DFT results

cubic Al2PtLi (space group Fm-3m) by GGA-PBEsol -> unit-cell edge length a 6.038 Å; vs experimental value: a = 5.991 Å (diffraction)
cation-deficient rocksalt GaN with 18.8% Ti and 6.25% compensating vacancies on the cation sublattice, stress-free, one quasi-random Ga36Ti9N48 cell by r²SCAN (remark: the same calculation in HSE06 missed its lab check) -> theoretical band gap (counting any defect levels) 1.60 eV
beta-Si3N4 (0001) with 6.0 OH and 6.0 NH groups per nm², reaction O-H* + HfCpCl3 → O-HfCl3* + CpH (HfCpCl3 = trichloro(cyclopentadienyl)hafnium), 1.50 nm² cell by optB88-vdW//r2SCAN+rVV10 (remark: r2SCAN+rVV10 missed its lab check on barriers; the slab has a lower form) -> transition-state energy relative to the separated reactants 0.41 eV
organosilicate glass (SiCOH) with 25% of the bridging O atoms replaced by CH2 (Si32C16O48H32 supercell), reaction Si-C + NH3 → Si-NH2 + H-C of one molecule with one Si-C bond, at one 1.85 Å bond picked as typical, with the attacked Si bonded to 2 O and 2 C, and the leaving C to 2 H and 2 Si at angles of 110°, 110° and 111° to the bond, with the molecule beside it, before it reacts by r2SCAN+rVV10 (remark: the glass is a bond-switching model) -> net Bader charge of the silicon atom under attack 3.03 e, Bader charge of the leaving carbon -1.45 e, partial charge (Bader) on the molecule's N -1.19 e, QTAIM charge of the transferred H atom 0.39 e
the reaction CH3CC* → CH2CC* + H* on Si-terminated NbSi2(10-12) by rev-vdW-DF2 -> TS C···H distance (bond cleavage) 1.68 Å, magnitude of the imaginary vibrational wavenumber at the saddle point, slab kept rigid 917 cm^-1, net Bader charge of the adsorbate at the transition state -2.66 e, ΔZPE‡ (forward) -0.18 eV
wurtzite AlN co-doped with Zn (16.7% of cation sites) and Hf (16.7% of cation sites), (0001) film at -2% biaxial strain, one quasi-random Al32Zn8Hf8N48 cell by r²SCAN (remark: the same calculation in r2SCAN+rVV10 missed its lab check) -> kt² 6.7 %
AlH2I* → AlH2* + I* on the Al-terminated Al3Ta(110) surface by RPBE//rev-vdW-DF2 -> activation energy from the adsorbed reactant 0.54 eV, transition-state energy relative to the gas-phase reactant -1.17 eV
gaseous Ta((CH3)3CN)(N(CH3)2)3, 10 Pa in 100 Pa of N2 by unimolecular rate theory on ωB97M-V//PBE0-D3(BJ) (remark: this method missed its lab check on main-group rates) -> log₁₀ of the overall single-step unimolecular decomposition rate (s⁻¹) at 100 °C -13.2, log₁₀ of the overall single-step unimolecular decomposition rate (s⁻¹) at 200 °C -7.6, log₁₀ of the overall single-step unimolecular decomposition rate (s⁻¹) at 300 °C -3.8, log₁₀ of the overall single-step unimolecular decomposition rate (s⁻¹) at 400 °C -0.8, temperature where the summed rate of all one-step unimolecular decomposition channels equals 0.01 s⁻¹ 355 °C
glassy InGaZnO4, interstitial H (charge 0; as H on metal; nearest metals Zn at 1.7 Å, Zn at 1.8 Å, In at 2.4 Å, Zn at 2.5 Å and In at 3.2 Å) by LAK on r2SCAN geometries (remark: not checked against measurements; a learned potential made the glass; this form is never the stable one in HSE06) -> standard deviation of the complete electron paramagnetic resonance line shape from hyperfine coupling to indium, gallium and hydrogen nuclei 18.7 mT, root-mean-square width of the entire electron spin resonance spectrum arising from indium, gallium and hydrogen hyperfine interactions (neglecting the nucleus that broadens it most) 13.6 mT, spin PR (fraction of the ~170-atom supercell) 0.046
tetragonal Cu2KSe2 (space group I4/mmm), r2SCAN structure by r²SCAN -> mean Fermi velocity v_F 3.45 ×10⁵ m/s
cubic AlNi (space group Pm-3m), V_Al–B complex, B next to 8 Ni and 6 Al by r²SCAN (remark: rough, from a coarse k-mesh) -> defect relaxation volume -6.9 Å³
Li + B system (two neutral atoms in free space), lowest electronic state found, the interaction energy over the bare nuclei's repulsion by scalar-relativistic r2SCAN (remark: not checked against measurements) -> Coulomb screening function at an internuclear distance of 0.25 Å 0.354, Coulomb screening function at an internuclear distance of 0.3 Å 0.293, Coulomb screening function at an internuclear distance of 0.35 Å 0.242, Coulomb screening function at an internuclear distance of 0.4 Å 0.199, Coulomb screening function at an internuclear distance of 0.45 Å 0.165, Coulomb screening function at an internuclear distance of 0.5 Å 0.137
reaction Al(CH3CH(CH2)CH3)2(dmap)* → Al(CH3CH(CH2)CH3)2* + dmap* on Al-terminated θ-CuAl2(001), dmap: 1-dimethylamino-2-propoxide by r2SCAN+rVV10//rev-vdW-DF2 (remark: the same calculation in rev-vdW-DF2 missed its lab check; the barrier may be too low, as DFT didn't follow the whole path; DFT didn't follow the whole path) -> activation energy from the adsorbed reactant 0.88 eV, transition-state energy relative to the gas-phase reactant -0.86 eV
process e⁻ + SiF2(NH2)2 → SiF2(NH2)⁻ + NH2 (DEA, gas phase) by PBE0-D3(BJ)//ωB97X-D3(BJ) (remark: not checked against measurements) -> 0 K thermochemical threshold energy 3.26 eV
bare TiN(100), reaction Ru(PhEt)(Et-chd) → Ru(PhEt)* + Et-chd* (Ru(PhEt)(Et-chd) = (1-ethyl-1,4-cyclohexadiene)(ethylbenzene)ruthenium) at a full inhibitor layer of 3-hexyne (bound by hexyne → C6H9* + ½ H2; 2.8 per nm²), 1.78 nm² cell, gas at 10 Pa by transition-state theory on r2SCAN+rVV10 (remark: not checked against measurements; from a constrained structure, not a true saddle; with estimated vibrations) -> activation energy of the reaction from the adsorbed state, from the local Arrhenius slope at 250 °C 3.99 eV, log10 of the frequency factor for reaction of the adsorbed molecule in s⁻¹ at 250 °C 13.9, common logarithm of the forward reaction rate coefficient (per second, from the adsorbed state) at 250 °C -24.5, log10 γ (γ = reaction probability per collision) at 250 °C -36.5
gaseous VCl2 by PBE0-D3(BJ) -> E(BS doublet) − E(quartet) 79.0 kJ mol⁻¹
HfO2 in the tetragonal P42/nmc structure with Gd replacing 6.25% of the cations, charge-balanced by vacancies on 1.56% of the O sites, stress-free, one quasi-random Hf30Gd2O63 cell by r²SCAN (remark: not checked against measurements; the tetragonal cell is distorted, and is tetragonal only on average; the cell is held, and may deform if free) -> orientationally averaged ε_∞ 4.66
cubic ZnTe (space group F-43m), H interstitial (H_i), in its lowest form at each charge by HSE (remark: not checked against measurements) -> defect level E(+1/-1) − E_v, hydrostatic strain with ΔV/V₀ = -1.5% 1.144 eV, defect level E(+1/-1) − E_v, hydrostatic strain with ΔV/V₀ = +1.5% 1.208 eV, charge transition level ε(+1/-1) relative to the VBM at +2% biaxial strain in the (001) plane, most favorable defect orientation 1.120 eV, ε(+1/-1) − E_VBM for the lowest-energy orientation under [110] uniaxial stress at -1% strain 1.116 eV, ε(+1/-1) − E_VBM for the lowest-energy orientation under [110] uniaxial stress at +1% strain 1.165 eV
[Ti(C3H6NO3)(OH)3(H2O)] species in an aqueous medium, distorted octahedral, singlet, ligand bound by 1 amine N and 1 carboxyl O, protonated at alcohol O; ligand, in any protonation state: L-serinate by B3LYP-D4/C-PCM with no outer waters -> internuclear distance between the most positively charged H and the O bonded to it 0.970 Å, zero-point vibrational energy 438.5 kJ mol⁻¹, number of atoms coordinated to Ti 6
the gas-phase reaction BMe2(iPr) → BMe2 + iPr by CCSD(T)//PBE0-D3(BJ) (remark: not checked against measurements) -> bond dissociation enthalpy, ΔH_298 402.5 kJ mol⁻¹
β-ZrF4(100) + 1 ZrF4 unit, reaction ZrCl2* + F* + SiCl4(g) → ZrCl3* + SiFCl3(g) at the added Zr atom (originally bonded to 6 F), 1.54 nm² cell by rev-vdW-DF2//r2SCAN+rVV10 (remark: not checked against measurements) -> reaction energy of ligand uptake -0.23 eV
H_S in free-standing monolayer 2H-WS2 by HSE (remark: a lower bound, as the guest's own compounds aren't counted; not checked against measurements) -> formation energy of the neutral defect under W-rich conditions, with μ_H referenced to H2 gas 1.52 eV, formation energy of the neutral defect under S-rich conditions, with μ_H referenced to H2 gas 2.90 eV
glassy In2O3, O atom (bonded to 4 In; 3.27 Å from the defect) at an O vacancy holding one H (charge +1; as H on metal; the missing O was bonded to 3 In; nearest metals In at 1.9 Å, In at 2.0 Å, In at 2.9 Å, In at 3.6 Å and In at 3.7 Å) by LAK on r2SCAN geometries (remark: such values missed their lab check; a learned potential made the glass; the sign means little, as η is near 1) -> C_Q (e²qQ/h) of ¹⁷O -1.79 MHz
amorphous In-Ga-Zn oxide (In:Ga:Zn = 2:1:1), Zn atom (with a share of the trapped electrons; neighbours O at 1.88 and 2.03 Å; H at 1.76 Å; nearest metal In at 2.68 Å; 1.47 Å from the defect) at an O vacancy holding one H (charge -1; as H on metal; the missing O was bonded to 2 In and 2 Zn; nearest metals Zn at 1.5 Å, In at 2.1 Å, In at 2.2 Å, Zn at 2.4 Å and In at 3.4 Å) by r²SCAN (remark: a learned potential made the glass; it may ionize in a larger cell; metals trap two of the electrons, and in HSE06 such forms are almost never as stable as charge +1) -> change in s-orbital occupation in the atomic sphere relative to the same atom in the defect-free structure 0.08